DFT results

formula, symmetry, system, theory, remark, result, measured
VTi3Si2Ge2, "Pm, monoclinic", (010) in-plane biaxial strain of +2.4%, LAK, -, density of states within about 0.2 eV of the Fermi level 0.494 states/eV per atom, -
ZrRuSi2, "P4/mmm, tetragonal", -, GGA-PBE, -, lowest optical phonon at the zone centre (negative if imaginary) -101.2 cm⁻¹, -
LiAuB2C2, "P-3m1, trigonal", -, SevenNet-l3i5 (machine-learned potential), -, volume 10 Å³ per atom, -
ordered SnZr0.5Ti0.5O3, "Amm2, orthorhombic", (001) in-plane biaxial strain of +0.75%, GGA-PBE, -, volume 14 Å³ per atom, -
TiW2NbSi4, "Pmm2, orthorhombic", -, rev-vdW-DF2, -, volume 15 Å³ per atom, -
Nb2O5, "Pmmn, orthorhombic", -, GGA-PBEsol, -, energy relative to the Cmmm structure -12.99 meV/atom, -
LiAgSe, F-43m, -, HSE, -, theoretical smallest direct gap 1.274 eV, -
ScBa2TaO6, "Pmm2, orthorhombic", -, optB88-vdW, -, hole mass (harmonic mean over directions) 1.661 m_e, -
ordered AlTe0.25Se0.25S0.5, "P3m1, trigonal", -, LDA, without LO-TO splitting, highest zone-center phonon 469 cm⁻¹, -
Pb4C3Ge, "P-4m2, tetragonal", -, PET-OMat-S (machine-learned potential), -, volume 22 Å³ per atom, -
ordered AlTe0.375Se0.375S0.25, "Pm, monoclinic", fixed Ga8Te3Se3S2 cell, HSE06@PBE, -, theoretical smallest direct gap 1.314 eV, -
PtSn2, "I4/mmm, tetragonal", -, PBE+D3(BJ), -, density of states within about 0.2 eV of the Fermi level 0.531 states/eV per atom; mean Fermi velocity 8.487 10⁵ m/s, -
tetragonal SrTiO3, "I4/mcm, tetragonal", +4.5% shear deformation between [110] and [001], GGA-PBEsol, doubtful, hole mass (harmonic mean over directions) 1.428 m_e, -
ordered AgTa0.5Nb0.5O3, "R-3, rhombohedral", -, SevenNet-0 (machine-learned potential), -, elastic constant C44 49.35 GPa; Poisson's ratio (Hill average) 0.354; longitudinal speed of sound in a polycrystal 5.530 km/s; transverse speed of sound in a polycrystal 2.630 km/s; elastic Debye temperature 378.9 K, -
HfNbCN, R3m, -, GGA-PBEsol, -, volume 11 Å³ per atom, -
ordered CuGa0.5In0.5O2, "P-3m1, trigonal", -, GGA-PBEsol, -, bulk modulus 146 GPa, -
ordered HfGe0.5Si0.5O4, "I-4, tetragonal", -, AM05, -, volume 10 Å³ per atom, -
ordered AlAs0.5Sb0.5, "R3m, rhombohedral", -, PET-OMAD-S (machine-learned potential), without LO-TO splitting, highest zone-center phonon 350 cm⁻¹, -
Co4HfZrSi4, C2/m, "+2% biaxial strain in the (100) plane, other dimensions held", optB88-vdW, -, density of states within about 0.2 eV of the Fermi level 0.605 states/eV per atom, -
Tl3RuF6, "Fm-3m, cubic", -, GGA-PBE, -, magnetic moment 0.1 μB per atom, -
KLaTi2O6, "Amm2, orthorhombic", -, AM05, -, volume 12 Å³ per atom, -
Zr2Nb2MoC5, "R-3m, rhombohedral", (11-20) in-plane biaxial strain of +3%, GGA-PBE, -, theoretical band gap 0.0 eV, -
HfSiO4, "Cmmm, orthorhombic", -, r²SCAN, without LO-TO splitting, highest zone-center phonon 878 cm⁻¹, HfSiO4 (I41/amd): highest zone-centre phonon = 1018 cm⁻¹ (Raman spectroscopy)
ZrTa2, I4/mmm, -3% uniaxial strain along [001], PET-MAD-S 1.6 (machine-learned potential), -, volume 20 Å³ per atom, -